{"compound": "Ge3SiO8", "space_group": "Cc", "method": "SevenNet-l3i5 (machine-learned potential)", "cell volume per atom [Å³ per atom]": 9.3}
{"compound": "alabandite (manganese(II) sulfide)", "method": "LDA", "remark": "not the ground state", "magnetic moment [μ_B/atom]": 2.13}
{"compound": "GaO6Pb2Sb", "space_group": "No. 123", "system": "under biaxial strain of -2% in the (100) plane", "method": "PBE", "cell volume per atom [Å³ per atom]": 12.7}
{"compound": "BeN2V", "space_group": "No. 194", "system": "lattice parameters set to BeMnN2 values", "method": "PBEsol", "nearest-neighbor distance averaged over all atoms [angstrom]": 1.898, "⟨d⟩ from the V site to its 6 NNs [angstrom]": 1.959}
{"compound": "ordered W0.5Mo0.5O3", "space_group": "No. 51", "system": "+2% biaxial strain in (100), no Poisson relaxation", "method": "PET-OMat-S (machine-learned potential)", "E_strain [meV per atom]": 13.42, "avg. in-plane stress (+ = tension) [GPa]": 6.987}
{"compound": "AgGaH4O4", "space_group": "No. 10", "system": "under 1 GPa pressure", "method": "PBE+D3(BJ)", "unit-cell edge length a [angstrom]": 4.458, "b lattice parameter [angstrom]": 3.155, "lattice parameter c [angstrom]": 6.346, "ρ [g/cm³]": 4.572, "nearest-neighbor distance averaged over all atoms [angstrom]": 1.220, "shortest O nearest-neighbour distance [angstrom]": 0.972}
{"compound": "Co2NiRu3", "space_group": "No. 65", "method": "PBEsol", "heat of formation [eV atom⁻¹]": 0.16}
{"compound": "Al2AsGaSb2", "space_group": "No. 44", "system": "+1.5% biaxial strain in (001), no Poisson relaxation", "method": "PBE+D3", "theoretical minimum direct band gap [eV]": 0.427}
{"compound": "AlBaHSi", "space_group": "No. 156", "system": "under biaxial strain of -0.5% in the (0001) plane", "method": "PBE", "cell volume per atom [Å³ per atom]": 21.0}
{"compound": "rocksalt tin arsenide", "space_group": "No. 225", "system": "under 2 GPa pressure", "method": "PBEsol", "unit-cell edge length a [angstrom]": 5.667, "ρ [g/cm³]": 7.068, "nearest-neighbor distance averaged over all atoms [angstrom]": 2.833, "shortest Sn nearest-neighbour distance [angstrom]": 2.833, "longest Sn bond length in the first coordination shell [angstrom]": 2.833, "(V − V_0)/V_0 [%]": -2.541, "measured": "SnAs (Fm-3m) at ambient pressure: a = 5.724 Å (powder X-ray diffraction)"}
{"compound": "O4TiW", "space_group": "No. 31", "system": "under 6 GPa pressure", "method": "r2SCAN", "unit-cell edge length a [angstrom]": 2.836, "b lattice parameter [angstrom]": 9.471, "lattice parameter c [angstrom]": 4.743, "ρ [g/cm³]": 7.710, "nearest-neighbor distance averaged over all atoms [angstrom]": 1.931, "shortest O nearest-neighbour distance [angstrom]": 1.890}
{"compound": "N2TaTi", "space_group": "No. 187", "system": "under 2 GPa pressure", "method": "PBEsol", "density of electronic states g(E) within roughly 0.2 eV on either side of the Fermi level [states/eV per atom]": 0.434, "mean carrier speed at the Fermi energy [10⁵ m/s]": 3.903}
{"compound": "rocksalt titanium nitride", "system": "under biaxial strain of +2% in the (001) plane", "method": "PET-OMAD-S (machine-learned potential)", "E_strain [meV per atom]": 14.45, "avg. in-plane stress (+ = tension) [GPa]": 11.81}
{"compound": "PbO", "system": "sheet", "method": "r2SCAN", "remark": "doubtful: it includes the strain energy of another functional's geometry", "heat of formation [eV atom⁻¹]": -1.21}
{"compound": "WTe2", "space_group": "Pmn21", "system": "+2% uniaxial strain along [010], other dimensions held", "method": "r²SCAN+D3(BJ)", "nearest-neighbor distance averaged over all atoms [angstrom]": 2.745, "shortest W nearest-neighbour distance [angstrom]": 2.703, "longest W bond length in the first coordination shell [angstrom]": 2.878}
{"compound": "face-centered cubic lithium metal", "system": "under biaxial strain of +1% in the (111) plane", "method": "PBEsol", "density of electronic states g(E) within roughly 0.2 eV on either side of the Fermi level [states/eV per atom]": 0.498, "mean carrier speed at the Fermi energy [10⁵ m/s]": 7.970, "E_strain [meV per atom]": 0.483, "avg. in-plane stress (+ = tension) [GPa]": 0.331}